DFT results

With r²SCAN, we obtain for Hf$_4$CoSi [I422] a density of 12.26 g/cm3, a ⟨d$_{NN}$⟩ of 2.704 Å, an a-axis length of 6.432 Å, a unit cell dimension c of 5.246 Å and a mean distance between the hafnium site and the 15 closest atoms of 3.140 Å.
With PET-OMAD-S (machine-learned potential), we obtain for In$_4$BPSb$_4$ [R3m] a bulk modulus B$_0$ of 50 GPa.
With GGA-PBEsol, we obtain for ScZrRhCu [F-43m] an atomic volume of 16.8 Å³/atom.
With HSE, we obtain for AuSbO4 [I-4] a formation energy from the elements of -0.56 eV per atom.
Calculations on RbAuS [Cmcm] with PET-OMat-S (machine-learned potential) (remark: doubtful: it relaxed to a cell whose proportions differ from the given one's by over 8%) yield an average lattice thermal conductivity at 300 K of 0.630 W/mK and an isotopically pure lattice thermal conductivity κ$_{pure}$ at 300 K, averaged over x, y and z of 0.631 W/mK.
With SCAN+rVV10, we obtain for Rb$_2$AsF$_5$ [I4mm] (remark: doubtful) a conduction-band effective mass of 3.12 mₑ.
With PBE0-1/3, we obtain for ordered AlP$_{0.5}$As$_{0.5}$ [P-4m2] (pressure: 8 GPa) a computed bandgap of 2.88 eV.
Calculations on ZrFe$_4$Pd [F-43m] with r²SCAN yield a formation energy from the elements of -0.17 eV per atom.
Calculations on Sc$_4$AgZn [P4/mmm] with MACE-MPA-0 (machine-learned potential) yield an isotropic shear modulus μ (Hill approximation) of 28.38 GPa, a Hill Young's modulus E$_H$ of 72.21 GPa, a single-crystal elastic constant C11 of 80.67 GPa, a single-crystal elastic constant C12 of 34.46 GPa, a single-crystal elastic constant C13 of 44.79 GPa and a single-crystal elastic constant C33 of 66.08 GPa.
Calculations on Nb3W2 [R-3m] with r²SCAN yield an atomic volume of 17.1 Å³/atom.
With SevenNet-0 (machine-learned potential), we obtain for Mn3PtP [P-4m2] (remark: doubtful: it relaxed to a cell whose proportions differ from the given one's by over 8%) a formation energy from the elements of 0.16 eV per atom.
Calculations on MgYAuGa [F-43m] (uniaxially strained by +1% along [110]) with r2SCAN+SOC yield an elastic strain energy of 0.539 meV/atom and a uniaxial tensile stress (negative in compression) of 0.845 GPa.
Calculations on SrCaLi$_2$P$_2$ [P-3m1] with r2SCAN0 yield a computed minimum vertical band gap of 3.157 eV.
With GGA-PBEsol, we obtain for LaRuIn$_5$ [P4/mmm] a lowest optical phonon frequency at Γ (imaginary shown as negative) of 66.07 cm^-1, a 300 K lattice-scattering resistivity in the basal plane of 16.15 uOhm cm, a phonon resistivity ρ$_{ph}$ parallel to c at T = 300 K of 18.71 uOhm cm, an electron-phonon coupling constant λ of 0.271 and a mean free path of electrons at 300 K of 10.45 nm.
Calculations on RuRh3 [Pmmm] with r²SCAN yield a density of 12.41 g/cm3, a ⟨d$_{NN}$⟩ of 2.662 Å, an a-axis length of 2.683 Å, a b lattice parameter of 3.805 Å, a unit cell dimension c of 5.371 Å and a mean distance between the rhodium site and the 12 closest atoms of 2.689 Å.
Calculations on RhSn [P6$_3$/mmc] with r²SCAN yield a DOS near E$_F$ (about ±0.2 eV) of 0.350 states/eV per atom.
With GGA-PBEsol, we obtain for KTlAgTaSe$_4$ [I222] (using the KTlInTaSe$_4$ cell parameters) a lowest optical phonon frequency at Γ (imaginary shown as negative) of -60.87 cm^-1.
Calculations on Lu2Sn2O7 [C2/m] with r²SCAN yield a mean distance between the tin site and the 4 closest atoms of 1.964 Å.
Calculations on Ga$_3$AlPAs$_3$ [P3m1] (+2% biaxial strain parallel to (0001), zero out-of-plane strain) with GGA-PBEsol yield a lowest optical phonon frequency at Γ (imaginary shown as negative) of 49.42 cm^-1.
Calculations on OsHBr6 [C2/m] (at 2 GPa) with optB88-vdW yield a maximum spin magnetic moment on a single atom of 1.264 μB.
Calculations on Ti6Zn2C [P4/mmm] with GGA-PBEsol yield a lowest optical phonon frequency at Γ (imaginary shown as negative) of 129.7 cm^-1.
With LDA, we obtain for WSe$_2$O [P4/mmm] (remark: doubtful: the cell and its end members may not have kept one structure) an E$_{mix}$ (ref. WO$_3$ and WSe$_3$, both Pm-3m) of -51.26 meV/atom.
Calculations on CuF3 [C2/m] (-0.8% biaxial strain in the (001) plane) with LDA+U yield a magnetic moment of 0.50 Bohr magnetons per atom.
Calculations on Sc$_2$HfIr$_2$ [P-3m1] with HSEsol yield an atomic volume of 19.3 Å³/atom.
With HSE, we obtain for InTiGa$_2$ [P4/mmm] a computed bandgap of 0.00 eV.
Calculations on ordered AlAs$_{0.625}$Sb$_{0.375}$ [R3m] with GGA-PBEsol (remark: doubtful) yield a conduction-band effective mass of 0.11 mₑ.
Calculations on KAgZn3SO3 [Cm] with SOGGA (remark: doubtful: it includes the strain energy of another functional's geometry) yield a formation energy from the elements of -0.96 eV per atom.
With LDA+SOC, we obtain for NaCuC$_2$ [P4/mmm] an atomic volume of 15.9 Å³/atom.
With optB88-vdW, we obtain for ZnAl$_2$O$_4$ spinel [Fd-3m] an atomic volume of 9.8 Å³/atom. Experiment gives it a volume of 9.44 Å³/atom (diffraction).
Calculations on Zr$_2$RuHg [P4/mmm] with PET-MAD-S 1.6 (machine-learned potential) yield a single-crystal elastic constant C44 of 11.65 GPa, a ν (Hill average) of 0.414, a polycrystalline P-wave velocity of 3.776 km/s, a shear sound speed (polycrystalline) of 1.443 km/s and a Debye temperature from elastic wave velocities of 180.8 K.
Calculations on LiGa$_2$Ge [P4/mmm] with PET-OMat-S (machine-learned potential) yield a lowest optical phonon frequency at Γ (imaginary shown as negative) of 87.97 cm^-1.
With r²SCAN, we obtain for GaPOSe$_3$ [P1] a highest zone-center phonon frequency of the computed cell of 962.1 cm^-1.